{"compound": "Ho5Os2Te2", "space_group": "Cmcm", "system": "elements: metals", "method": "r²SCAN", "remark": "another defect is cheaper", "minimum site-exchange energy of two unlike atoms [eV]": 2.06}
{"compound": "ordered PbZr0.75Ti0.25O3", "space_group": "I4mm", "method": "r²SCAN", "volume per atom [Å³/atom]": 14.2}
{"compound": "SbTe2", "space_group": "C2/m", "method": "HSE", "calculated Eg (direct) [eV]": 0.46}
{"compound": "KReO4", "space_group": "I41/a", "system": "neutral O vacancy, O-rich", "method": "r²SCAN+rVV10", "E_f [eV]": 4.32}
{"compound": "BiSb7Te12", "space_group": "C2/m", "method": "r²SCAN+D4", "bulk modulus B [GPa]": 28}
{"compound": "AcAu4Zn6", "space_group": "P-6m2", "system": "(10-11) facet", "method": "r²SCAN", "surface energy σ [J/m2]": 1.05}
{"compound": "InGa2As3", "space_group": "Cc", "system": "start: r²SCAN", "method": "G₀W₀@r²SCAN", "minimum direct gap from r²SCAN-based G₀W₀ [eV]": 1.02, "direct QP gap minus fundamental QP gap (G_0W_0 from r2SCAN) [eV]": 0.00}
{"compound": "Cs16Ag8Sc7GaBr48", "space_group": "Fm-3m", "method": "HSEsol", "formation energy [eV per atom]": -1.65}
{"compound": "CrB-type YGe", "system": "(001) facet", "method": "r²SCAN", "surface energy σ [J/m2]": 1.11}
{"compound": "ordered Hf0.25Ti0.75Ru", "space_group": "R-3m", "method": "r²SCAN", "volume per atom [Å³/atom]": 15.1}
{"compound": "CrB-type HfAl", "space_group": "Cmcm", "method": "r²SCAN", "formation energy [eV per atom]": -0.45, "measured": "formation enthalpy -79.79 kJ/mol, or -0.4135 eV/atom (direct synthesis calorimetry)"}
{"compound": "CuNiSe2", "space_group": "P-1", "system": "(-111) facet, spin-restricted", "method": "RPBE", "surface energy σ [J/m2]": 0.25}